Computed values

crystal, space group, system, theory, remark, result, experimental value
MoNb4Ta, Cmmm, uniaxially strained by +2% along [100], HSE06, -, theoretical band-gap energy 0.00 eV, -
AlAs2Ga3Sb2, Pmm2, -, PET-OMat-S (machine-learned potential), -, heat of formation -0.23 eV/atom, -
Co4Al3Si, P4/mmm, -, MACE-MPA-0 (machine-learned potential), -, Hill shear modulus 108.1 GPa; modulus of elasticity (Hill average) 275.1 GPa; C11 307.5 GPa; C12 154.4 GPa; C13 150.8 GPa; C33 291.3 GPa, -
MoNbS6V, Cm, -, LDA, doubtful: it includes the strain energy of another functional's geometry, heat of formation -1.13 eV/atom, -
In2Ga5P3As4, R3m, -, r2SCAN, -, unit-cell edge length a 4.033 angstrom; lattice parameter c 69.29 angstrom; mass per unit volume 4.955 g/cm³; average distance from each atom to its closest neighbor 2.440 angstrom, -
In2Se, P-3m1, -, r2SCAN, -, average volume per atom 27.4 Å³ per atom, -
NiV4, C2/m, -, PBEsol, -, average volume per atom 12.3 Å³ per atom, -
Fe2O7P2, C2/m, -, SCAN, -, maximum atom-resolved spin moment 3.692 Bohr magnetons, -
CdPbSe2, R-3m, uniaxially strained by -1% along [0001], HSE06, -, theoretical band-gap energy 0.97 eV, -
Mg3Si2Y3Zn, P-62m, -, PBEsol, -, ρ(300 K) 63.9 uOhm cm, -
In6Te3Se2S, P1, -, optB86b-vdW, doubtful: it includes the strain energy of another functional's geometry, heat of formation -0.38 eV/atom, -
InPt3, I4/mmm, -, WC, -, DOS within ~0.2 eV of E_F 0.678 states/eV per atom, -
AlBP2, Pmn2_1, -, PBEsol, -, average volume per atom 15.5 Å³ per atom, -
AlRu2Sc3, P4/mmm, -, PET-OMat-S (machine-learned potential), -, Hill shear modulus 49.59 GPa; modulus of elasticity (Hill average) 129.1 GPa; C11 183.0 GPa; C12 71.99 GPa; C13 80.09 GPa; C33 148.1 GPa, -
CaSe4Zn3, P-43m, -, rVV10, -, theoretical band-gap energy 1.16 eV, -
Au2AsPSe8, P1, -, LDA, doubtful: it includes the strain energy of another functional's geometry, heat of formation 0.08 eV/atom, -
Al5AsN2Sb2, Cm, -, HSE06, -, heat of formation -0.47 eV/atom, -
SnGe3, Cmcm, -, BEEF-vdW, -, heat of formation 0.03 eV/atom, -
Co2IrNb, P4/mmm, -, N12, -, bulk modulus K 275 GPa, -
Bi2Mn2Sr, I4/mmm, under 0.5 GPa pressure, HSE06, -, theoretical direct band gap 1.132 eV; maximum atom-resolved spin moment 4.360 Bohr magnetons, -
GeMg2O6Sn, R3, -, PBEsol, -, average volume per atom 10.5 Å³ per atom, -
Ag3Al2SnSr6, C2, -, MACE-MPA-0 (machine-learned potential), -, bulk modulus K 24 GPa, -
MgN6, Fddd, -, r2SCAN, doubtful: two programs disagree under PBEsol, average volume per atom 17.2 Å³ per atom, -
Br5NiRb2, I4mm, with the lattice vectors of Cs2NiBr5, r2SCAN, -, magnetization M 0.12 μ_B/atom, -
ε-Bi2O3, -, "(100)-plane biaxial strain: +3%, cell clamped out of plane", DD-r²SCANH, -, theoretical direct band gap 4.029 eV, "unstrained Bi2O3 (β, tetragonal, P-421c): band gap 2.58 eV"
BaHN, Cmcm, -, AFQMC, -, cohesive energy (E_coh) 3.735 eV/atom, -
ordered Rb0.5K0.5Br, R-3m, -, BEEF-vdW, -, heat of formation -1.97 eV/atom, -
CuNiSi2Ta, I-4m2, -, r2SCAN, -, DOS within ~0.2 eV of E_F 0.194 states/eV per atom, -
InO4P, Cmmm, applied [010]–[100] shear of +1.8%, PBEsol, doubtful: two programs disagree under PBEsol, frequency of the lowest Γ-point optical mode (negative values denote imaginary frequencies) -52.16 cm^-1, -
Ag2GaS4Sr, I-42m, -, MACE-MPA-0 (machine-learned potential), -, heat of formation -0.79 eV/atom, -
HgTi, Pmma, -, HSE06, -, average volume per atom 18.6 Å³ per atom, HgTi (P4/mmm): volume 18.29 Å³/atom (diffraction)
thortveitite-type O7Sc2Si2, -, -, PBE0, -, theoretical direct band gap 7.369 eV, -